{"formula": "Hf2ZrTiO8", "sg": "P-42m", "case": "-1.5% biaxial strain in the (001) plane", "xc": "GGA-PBEsol", "mean atomic volume [Å³/atom]": 10.5}
{"formula": "Ni3 Ru1 Si8", "sg": "Cmmm, No. 65", "xc": "GGA-PBE", "mean atomic volume [Å³/atom]": 13.8}
{"formula": "Hg2Cd2S3Se", "sg": "P3m1", "xc": "LDA", "mean atomic volume [Å³/atom]": 25.4}
{"formula": "Li1 O3 W1", "sg": "R-3c, No. 167", "xc": "r2SCAN+D3(BJ)", "mean atomic volume [Å³/atom]": 10.3}
{"formula": "Ge2 Pb1 Si1", "sg": "P3m1, No. 156", "case": "uniaxially strained by -2.4% along [1-100]", "xc": "GGA-PBEsol", "mean atomic volume [Å³/atom]": 25.7}
{"formula": "Al1 As1 Bi1 Ga1", "sg": "Pmm2, No. 25", "case": "uniaxially strained by +2% along [001]", "xc": "r²SCAN", "mean atomic volume [Å³/atom]": 27.4}
{"formula": "cristobalite-type boron arsenate", "sg": "I-4, No. 82", "measured": "volume 11.26 Å³/atom (diffraction)", "xc": "PBE+D3(BJ)", "mean atomic volume [Å³/atom]": 11.5}
{"formula": "ordered Sn0.5Ge0.5ScSbS4", "sg": "C222, No. 21", "case": "biaxial ε∥ = +1.5%, (001) plane", "xc": "GGA-PBEsol", "mean atomic volume [Å³/atom]": 22.5}